Simulation summary

Co4Ni5Pt (space group Amm2, no. 38), +5.4% shear, axes [100] and [001] by DFT (PBEsol) → mean nearest-neighbour (NN) spacing 2.405 Å, shortest Pt–neighbor distance in the first coordination shell 2.478 Å, longest Pt–X distance (X = first-shell neighbor) 2.665 Å
TaMo (space group Fd-3m, no. 227), with the lattice vectors of WMo by PET-OMat-S (machine-learned potential) → polycrystalline longitudinal elastic wave velocity vl 5.197 km s⁻¹, transverse wave speed cT in a polycrystalline solid 2.353 km s⁻¹, Debye temperature (elastic) 313.6 K
Hg5ZnSe5Te (space group P3, no. 143), under biaxial strain of +1% in the (0001) plane by DFT (r2SCAN) → E(ε) − E(0) 1.443 meV per atom, direction-averaged in-plane stress σip (positive for tension) 0.819 GPa
Sn2TeO5 (space group P-42_1c, no. 114) by hybrid DFT (HSE06) → calculated band gap 1.97 eV
Ta2PdS6 (space group C2/m, no. 12), under biaxial strain of +1% in the (100) plane by N12 → calculated band gap 0.00 eV; vs experimental value: Ta2PdS6 (C2/m): band gap 0.82 eV (nanostructure, 3 layers)
Sr2Mg2SiGe (space group P21/m) by PET-OMAD-S (machine-learned potential) → lowest Γ-point phonon frequency excluding acoustic modes (imaginary reported as negative) 77.70 cm^-1
W3Co2Al3 (space group P-62m, no. 189), with the lattice vectors of Ti3Co2Al3 by DFT (r2SCAN) → single-crystal elastic constant C33 229.5 GPa, single-crystal elastic constant C44 77.28 GPa, polycrystalline Poisson's ratio ν (Hill average) 0.365, polycrystalline longitudinal elastic wave velocity vl 5.043 km s⁻¹, transverse wave speed cT in a polycrystalline solid 2.326 km s⁻¹, Debye temperature (elastic) 320.2 K
sodium nitride (Na3N) (space group Pm-3m, no. 221) by hybrid DFT (HSE06) → cell volume per atom 26.1 Å³/atom; vs experimental value: volume 26.37 Å³/atom (293 K, diffraction)
CdHg3Te4 (space group Pmn2_1, no. 31), under biaxial strain of -1.5% in the (001) plane by DFT (r2SCAN) → E(ε) − E(0) 3.877 meV per atom, direction-averaged in-plane stress σip (positive for tension) -1.135 GPa
GeZrF6 (space group Cmme, no. 67) by DFT (LDA) (remark: doubtful) → harmonic mean of the directional hole effective masses 1.352 mₑ
SnGe5C2 (space group Pmm2, no. 25) by GFN1-xTB (tight binding) → bulk modulus B 93 GPa
CaLiSb2 (space group I4/mmm) by DFT (PBEsol) → density 4.925 g/cm^3, mean nearest-neighbour (NN) spacing 2.936 Å, cell length a 4.337 Å, unit-cell parameter c 20.84 Å, average nearest-neighbor distance at the 8-coordinate Li site 2.902 Å
MnRu2Al3 (space group P4/mmm, no. 123) by DFT (r2SCAN) → calculated band gap 0.00 eV
KAlTe2 (space group Immm) by SevenNet-l3i5+D3(BJ) (machine-learned potential) → lowest Γ-point phonon frequency excluding acoustic modes (imaginary reported as negative) -31.03 cm^-1
MgMnRhPt (space group F-43m, no. 216) by DFT (LDA) → ΔEf -0.33 eV/atom
HfZrPtTe6 (space group P3m1) by TPSS → density of states N(E) averaged over approximately EF ± 0.2 eV 0.288 states/eV per atom
Ti2Fe2Rh2GaAl (space group P-4m2) by PET-OMat-S+D3(BJ) (machine-learned potential) (remark: without LO-TO splitting) → top zone-centre optical mode 410 cm^-1
BaIrPb (space group P4/nmm), at 8 GPa by r2SCAN+SOC → density of states N(E) averaged over approximately EF ± 0.2 eV 0.681 states/eV per atom
CoNi2Pd2 (space group I4/mmm, no. 139) by MACE-MPA-0 (machine-learned potential) (remark: without LO-TO splitting) → top zone-centre optical mode 240 cm^-1
Hf2Zr4FeSn2 (space group Amm2, no. 38) by DFT (PBEsol) → Debye temperature (elastic) 297.4 K
PuFe2 (space group P6_3/mmc, no. 194) by DFT (LDA) (remark: doubtful: the cells may be in different spin or electronic states, so their differences needn't come from the stated change) → density of states N(E) averaged over approximately EF ± 0.4 eV 2.439 states/eV per atom
Na2MgH4 (space group I4/mmm) by DFT (PBEsol) → single-crystal elastic constant C44 25.21 GPa, polycrystalline longitudinal elastic wave velocity vl 6.611 km s⁻¹
Pt2GaSn (space group Fdd2, no. 43) by DFT (PBEsol) → lowest Γ-point phonon frequency excluding acoustic modes (imaginary reported as negative) 43.08 cm^-1
GeSi12C (space group R3m, no. 160), under biaxial strain of +1% in the (0001) plane by DFT (PBEsol) → density of states N(E) averaged over approximately EF ± 0.4 eV 0.071 states/eV per atom, E(ε) − E(0) 2.367 meV per atom, direction-averaged in-plane stress σip (positive for tension) 2.028 GPa